Computed values

Calculations on cubic CdTaO3 (space group Pm-3m, no. 221) (using the HgTaO3 cell parameters) with vdW-DF yield a density of states within about 0.2 eV of the Fermi level of 0.421 states/eV per atom.

With GGA-PBE, we obtain for tetragonal potassium tetrafluoroindate (space group I-4m2, no. 119) a volume of 18.1 Å³ per atom.

With GGA-PBE, we obtain for hexagonal YCo3AlSi (space group P-6m2, no. 187) a density of states within about 0.4 eV of the Fermi level of 0.796 states/eV per atom and an energy relative to the P63/mmc order of -6.779 meV/atom.

With PET-OMat-S (machine-learned potential), we obtain for W2PtNi (space group Pmmm) a shear modulus (Hill average) of 86.91 GPa, a Young's modulus (Hill average) of 234.3 GPa, a Poisson's ratio (Hill average) of 0.348, a longitudinal speed of sound in a polycrystal of 4.591 km/s, a transverse speed of sound in a polycrystal of 2.217 km/s and an elastic Debye temperature of 303.6 K.

With GGA-PBE, we obtain for wurtzite magnesium oxide ((11-20) biaxial strain, ε = +3%) a mean electron mass of 0.34 electron masses.

With optB88-vdW, we obtain for cubic Ag3Bi (space group Pm-3m, no. 221) a bulk modulus of 76 GPa.

With GGA-PBE, we obtain for tetragonal YScN2 (space group P4/mmm, no. 123) ([110] axis strained uniaxially by -1%) a calculated band gap of 0.00 eV.

Calculations on rock-salt cadmium telluride ((001) biaxial strain, ε = -3%) with rSCAN yield a volume of 27.3 Å³ per atom. Experiment gives unstrained CdTe (F-43m) a volume of 34.01 Å³/atom (diffraction).

With GGA-PBEsol, we obtain for tetragonal TiAl2 (space group I4/mmm, no. 139) a resistivity times mean free path, ρλ (in the basal plane) of 12.34 10⁻¹⁶ Ω m² and a resistivity times mean free path, ρλ (along c) of 13.71 10⁻¹⁶ Ω m².

With r²SCAN, we obtain for cubic tin telluride (remark: doubtful: the gap is so narrow that the bands may be crossed or inverted) a calculated band gap of 0.12 eV. When it is measured, the band gap is 0.18 eV.

With GGA-PBE, we obtain for orthorhombic Ga4PAs3 (space group Pmm2, no. 25) (using the Al4PAs3 cell parameters) a lowest optical phonon at the zone centre (negative if imaginary) of 72.24 cm⁻¹.

Calculations on Hf2Ni2Sn (space group P4/mbm) (+0.75% uniaxial strain along [100]) with GGA-PBE yield a volume of 17.0 Å³ per atom.

With r²SCAN, we obtain for tetragonal Ga3As2Bi (space group I-4m2, no. 119) (using the Ga3As2Sb cell parameters) a shear modulus (Hill average) of 37.39 GPa, a Young's modulus (Hill average) of 95.14 GPa, an elastic constant C11 of 127.1 GPa, an elastic constant C12 of 30.33 GPa, an elastic constant C13 of 51.72 GPa and an elastic constant C33 of 104.7 GPa.

With GGA-PBEsol, we obtain for orthorhombic TiPtSi4 (space group F222, no. 22) (at 20 GPa) a density of states within about 0.2 eV of the Fermi level of 0.549 states/eV per atom.

Calculations on tetragonal Sr2ScNbO6 (space group P4/mmm, no. 123) with GGA-PBEsol yield a lattice constant a of 4.024 Å, a lattice constant c of 8.094 Å, a density of 5.184 g/cm³ and a mean distance to the nearest neighbour of 2.123 Å.

Calculations on AlB2-type ScB2 (space group P6/mmm) with GGA-PBEsol yield an energy of formation of -0.89 eV per atom. Experiment gives ScB2 (P6/mmm) a formation enthalpy of -307 kJ/mol (AlB2 type, solution calorimetry).